Calculated properties

Within MACE-MPA-0 (machine-learned potential), SnGe2Si3N8 [Pm] is found to have an enthalpy of formation of -0.50 eV/atom.
Within r²SCAN, cubic ThC<sub>12</sub> [Fm-3m, cubic] (lattice parameters set to ThB<sub>12</sub> values) is found to have a ⟨d<sub>NN</sub>⟩ of 1.572 Å and a ⟨d<sub>NN</sub>⟩ (C site, 5-fold coordination) of 1.855 Å.
Within PBEsol, Cd4HgTe5 [I-4] is found to have a calculated energy band gap of 0.35 eV. Experimentally, Cd4HgTe5 (alloy, F-43m) has a band gap of 1.05 eV (300 K, optical transmission).
rhombohedral ordered Mg<sub>0.5</sub>Cd<sub>0.5</sub>Te [R3m, rhombohedral] ((0001) biaxial strain, ε = -3%) was studied in PET-OMat-S (machine-learned potential), where its volume per atom equals 34.1 Å^3/atom.
hexagonal Ti<sub>3</sub>Co<sub>3</sub>Ge<sub>2</sub>Si [P-62m, hexagonal] ((0001) biaxial strain, ε = -3%) was studied in PBEsol, where its unit cell dimension a equals 5.896 Å, its c-axis lattice parameter equals 3.769 Å, its mass density equals 7.227 g/cm^3, its ⟨d<sub>NN</sub>⟩ equals 2.398 Å, its distance from titanium to the closest atom in its first coordination shell equals 2.567 Å and its maximum first-shell Ti–neighbour separation r<sub>max</sub> equals 3.018 Å.
Within r²SCAN, orthorhombic TiGeSi [Fdd2, orthorhombic] (pressurized to 1.5 GPa) is found to have a D(E) averaged from about 0.2 eV below to about 0.2 eV above E<sub>F</sub> of 0.342 states/eV per atom.
Within PBEsol, Al3P2As [P3m1] (-0.8% biaxial strain in the (0001) plane) is found to have a softest optical mode frequency at q = 0 (negative if unstable) of 73.41 1/cm and an average electronic part of the relative permittivity of 8.679.
Within PBEsol, rhombohedral Al<sub>3</sub>V<sub>2</sub>As<sub>3</sub> [R32, rhombohedral] (ferromagnetic) is found to have a D(E) averaged from about 0.2 eV below to about 0.2 eV above E<sub>F</sub> of 0.548 states/eV per atom, an electron spin polarization in an energy window around E<sub>F</sub> of -39.49 % and a largest single-site spin moment (m<sub>max</sub>) of 1.061 Bohr magnetons.
monoclinic Zr<sub>3</sub>CN<sub>2</sub> [C2/m, monoclinic] (applied [001]–[010] shear of +3.6%) was studied in PBE, where its D(E) averaged from about 0.4 eV below to about 0.4 eV above E<sub>F</sub> equals 0.291 states/eV per atom, its strain energy equals 7.962 meV/atom and its σ<sub>shear</sub> equals 5.659 GPa.
orthorhombic Ta<sub>2</sub>VTiSi<sub>4</sub> [Pmm2, orthorhombic] was studied in PET-OMAD-S (machine-learned potential), where its volume per atom equals 14.6 Å^3/atom.
tetragonal ordered InP<sub>0.75</sub>As<sub>0.25</sub> [I-42m, tetragonal] was studied in r²SCAN, where its C<sub>13</sub> equals 51.17 GPa, its C<sub>33</sub> equals 94.12 GPa, its C<sub>44</sub> equals 44.36 GPa, its Poisson's ratio (Voigt–Reuss–Hill average) equals 0.283, its empirical-model Hv equals 5.010 GPa and its aggregate compressional wave velocity V<sub>P</sub> equals 4.718 km s⁻¹.
stishovite (SiO2) [P42/mnm] was studied in PBEsol, where its enthalpy of formation equals -2.74 eV/atom. In the lab, it shows a formation enthalpy of -874.4 kJ/mol (stishovite, 298 K).
Within PBEsol, a sheet of SnSO4 is found to have a unit cell dimension a of 5.392 Å, a b of 7.658 Å, a ⟨d<sub>NN</sub>⟩ of 1.602 Å, a vertical distance between the top and bottom atoms of 4.846 Å, a distance from tin to the closest atom in its first coordination shell of 2.175 Å and a maximum first-shell Sn–neighbour separation r<sub>max</sub> of 2.185 Å.
A sheet of HfPtSeSTe2 was studied in PBEsol, where its work function φ equals 4.56 eV.
TiSi [Cmmm] (+3% biaxial strain in the (001) plane) was studied in LDA, where its volume per atom equals 14.3 Å^3/atom.
cubic MgLiSn [F-43m, cubic] was studied in PBE, where its elastic Debye temperature θ<sub>D</sub> equals 222.8 K.
hexagonal TiSiC<sub>2</sub> [P6<sub>3</sub>mc, hexagonal] ((0001) biaxial strain, ε = -1.5%) was studied in mBJ, where its electron band mass equals 0.41 m_0.
Within MACE-MPA-0 (machine-learned potential), monoclinic HfTa<sub>3</sub>Si<sub>4</sub> [Pm, monoclinic] (remark: without LO-TO splitting) is found to have a highest phonon wavenumber at q = 0 (without LO–TO splitting) of 424 1/cm.
tetragonal Ti<sub>2</sub>AgCu [P4mm, tetragonal] ((001) biaxial strain, ε = -0.75%) was studied in PBEsol, where its DOS at E<sub>F</sub> equals 0.605 states/eV per atom and its ⟨v<sub>F</sub>⟩ equals 3.893 10⁵ m/s.
Within GW (G₀W₀@LDA), Na3Cl2I [P-3m1] (+2.4% biaxial strain in the (0001) plane) is found to have a calculated energy band gap of 5.17 eV.
rhombohedral Li<sub>8</sub>HfO<sub>6</sub> [R-3, rhombohedral] was studied in PBE+U, where its volume per atom equals 9.2 Å^3/atom.
Cs2Li3VO4 [Ibam] was studied in PBE+U, where its magnetic moment per atom equals 0.20 μB/atom.
Within revPBE, rhombohedral Li<sub>2</sub>HfMoO<sub>6</sub> [R3, rhombohedral] ((0001) biaxial strain, ε = +0.8%) is found to have a volume per atom of 12.3 Å^3/atom.
Within PET-OMat-S (machine-learned potential), Rh2Co3Cu3Al8 [Pmm2] is found to have a bulk modulus of 150 GPa.
Within LDA, In2Ge2O7 [Fd-3m] (+1% biaxial strain in the (001) plane) is found to have an electron band mass of 0.20 m_0.
monoclinic ordered Sn<sub>0.75</sub>Si<sub>0.25</sub>O<sub>2</sub> [P2, monoclinic] was studied in PBEsol, where its unit cell dimension a equals 4.586 Å, its b equals 5.592 Å, its c-axis lattice parameter equals 5.065 Å, its mass density equals 6.552 g/cm^3, its ⟨d<sub>NN</sub>⟩ equals 1.901 Å and its β (conventional cell) equals 91.87 degrees.
tetragonal PbTiO<sub>2</sub>S [P4/mmm, tetragonal] was studied in PET-OMat-S (machine-learned potential) (remark: without LO-TO splitting), where its highest phonon wavenumber at q = 0 (without LO–TO splitting) equals 380 1/cm.
trigonal NbSiC<sub>2</sub> [P3m1, trigonal] was studied in SevenNet-0 (machine-learned potential), where its Voigt–Reuss–Hill shear modulus equals 63.61 GPa, its E<sub>Hill</sub> equals 171.8 GPa, its C<sub>11</sub> equals 301.2 GPa, its C<sub>12</sub> equals 138.4 GPa, its C<sub>13</sub> equals 148.6 GPa and its C<sub>33</sub> equals 251.2 GPa.
Within MS2, a two-dimensional (2D) nanosheet of GeSb<sub>2</sub>Te<sub>4</sub> (strained +0.75% along both in-plane axes) is found to have a strain energy of 0.711 meV/atom and a mean normal membrane stress (tension positive) of 0.867 N/m.
Within PET-OMat-S (machine-learned potential), hexagonal NbMnSi [P-62m, hexagonal] ((0001) biaxial strain, ε = +3%) is found to have a volume per atom of 14.5 Å^3/atom. When unstrained NbMnSi (P-62m) is measured, the volume is 14.07 Å³/atom (diffraction).
Within PBE+U, orthorhombic Cs<sub>2</sub>VW<sub>5</sub>O<sub>18</sub> [Cmmm, orthorhombic] is found to have a unit cell dimension a of 7.514 Å, a b of 12.97 Å and a c-axis lattice parameter of 7.749 Å.
Within GW (G₀W₀@PBE), SnPtS4 [P-3m1] (+1% biaxial strain in the (0001) plane) is found to have a calculated energy band gap of 1.16 eV.